crystal  space group  theory  atomic volume [A^3/atom]  experiment
K₂UZrS₄  No. 10  DFT-r2SCAN  24.6  -
Ti₄SnC₂Te  No. 187  DFT-r2SCAN  15.0  -
TaNb₂B₄  No. 71  DFT-r2SCAN  10.4  -
FrCuFeF6  P1  r2SCAN+U  15.8  -
SrPd₂Bi  No. 166  r2SCAN+rVV10  24.4  -
C₁₉H₁₆O  No. 9  r2SCAN+rVV10  9.4  -
ordered LaNiGe₀.₅Si₀.₅  No. 187  DFT-r2SCAN  20.9  -
ScHfZn3  Cmcm  DFT-r2SCAN  17.6  -
Sr₂MgAg₆  No. 164  DFT-r2SCAN  23.2  -
RbOsNbO₆  No. 8  DFT-r2SCAN  15.3  -
CH6O8P2Pu  P21/c  r2SCAN+rVV10  9.7  volume = 9.93 Å³/atom (100 K, diffraction)
CsRb₂Sb₂Cl₉  No. 164  r2SCAN+rVV10  31.1  -
Y₂RuZn₆  No. 164  DFT-r2SCAN  17.4  -
Na₂MnSnS₄  No. 5  r2SCAN+rVV10  22.8  -
Y₂Pd₉Pt  No. 123  DFT-r2SCAN  16.4  -
La₈Ir₄Pt  No. 12  DFT-r2SCAN  31.3  -
C4H8BF4N5  P-1  r2SCAN+rVV10  9.1  volume = 10.03 Å³/atom (296 K, diffraction)
Ni₅P₂  No. 72  DFT-r2SCAN  10.6  -
FeSc₂S₄  No. 227  DFT-r2SCAN  20.7  volume = 20.68 Å³/atom (diffraction)
Ba2MgGa4Ge3  P-4m2  DFT-r2SCAN  23.5  -
ordered K₀.₅Na₀.₅BaI₃  No. 146  r2SCAN+rVV10  47.5  -
Rb₃PmF₆  No. 14  DFT-r2SCAN  21.6  -
Ti₃VRh₂  No. 123  DFT-r2SCAN  14.9  -
Ni₂NbAl  No. 194  DFT-r2SCAN  13.4  -